Computed values

trigonal HfZr₃Mo₂N₆ in P3̄m1; DFT (PBEsol); DOS near EF (about ±0.4 eV): 0.419 states/eV per atom
La2LuFeO6 in P4/mmm, at 5 GPa; MACE-MPA-0 (machine-learned potential); cell volume per atom: 13.2 Å3/atom
hexagonal YNi₄Al in P6̄m2, +1% biaxial strain in the (10-10) plane; DFT (PBE); cell volume per atom: 14.5 Å3/atom
rock-salt GaN in Fm-3m; GFN1-xTB (tight binding); Hill shear modulus: 67.15 GPa; polycrystalline Young's modulus (Hill): 169.6 GPa; energy difference ΔE with respect to the wurtzite phase: 383.6 meV per atom; Voigt-Reuss-Hill Poisson ratio ν_VRH: 0.263; vL (polycrystal): 5.746 km s⁻¹; isotropic aggregate VS: 3.261 km s⁻¹ [measured: GaN (P63mc): shear modulus 118 GPa, Young's modulus 308 GPa (single crystal), Poisson's ratio 0.18 (single crystal, 298 K), longitudinal speed of sound 7.799 km/s (single crystal, average of measured single-crystal elastic constants), transverse speed of sound 4.44 km/s (from the single-crystal elastic constants)]
AgCuSnBi in Pmm2; r2SCAN+D3(BJ); DOS near EF (about ±0.2 eV): 0.404 states/eV per atom
Ag in Fm-3m; DFT (PBEsol); DOS near EF (about ±0.2 eV): 0.259 states/eV per atom; average vF: 14.50 10⁵ m/s; Hill shear modulus: 33.25 GPa; polycrystalline Young's modulus (Hill): 90.81 GPa; elastic constant C11: 133.1 GPa; elastic constant C12: 102.4 GPa [measured: shear modulus 27 GPa (approximate), Young's modulus 83 GPa (fcc), C11 124 GPa (fcc, 298 K), C12 92 GPa (cubic, 298 K)]
Li2PbNAs in P4/mmm; optB88-vdW; cell volume per atom: 17.1 Å3/atom
K2MgHfO4 in C2/m; DFT (PBEsol); cell volume per atom: 13.4 Å3/atom
cubic Y₄Bi₃Sb in Pm3̄m; DFT (r2SCAN) (remark: without LO-TO splitting); top zone-centre optical mode: 151 cm^-1
CuAu-ordered Ga₀.₅Al₀.₅N; DFT (PBE); computed smallest valence-to-conduction band gap at the same k-point: 2.552 eV
rhombohedral Sb in R-3m, -0.5% biaxial strain in the (0001) plane; r2SCAN+D4 (remark: doubtful: the k-mesh, or the interpolation on it, may be too coarse); DOS near EF (about ±0.2 eV): 0.076 states/eV per atom
tetragonal Sr₂SnTiO₆ in P4/mmm; DFT (r2SCAN); computed smallest valence-to-conduction band gap at the same k-point: 3.424 eV
HfWN2 in P-6m2, -1.6% uniaxial strain along [0001]; WC; DOS near EF (about ±0.2 eV): 0.356 states/eV per atom
Si2GeP4 in P21/m, +1.5% uniaxial strain along [001]; DFT (r2SCAN); elastic strain energy: 1.097 meV per atom; σ_uniaxial (tensile > 0): 1.092 GPa
tetragonal HfZrNb₂O₈ in P4̄m2, -2% biaxial strain in the (001) plane; DFT (PBE) (remark: doubtful: the average over energy may be far from the value at the Fermi level itself, and can even change the other way); DOS near EF (about ±0.4 eV): 0.535 states/eV per atom
B2 NiMn, -2% biaxial strain in the (001) plane; DFT-LDA (remark: doubtful); elastic strain energy: 1.034 meV per atom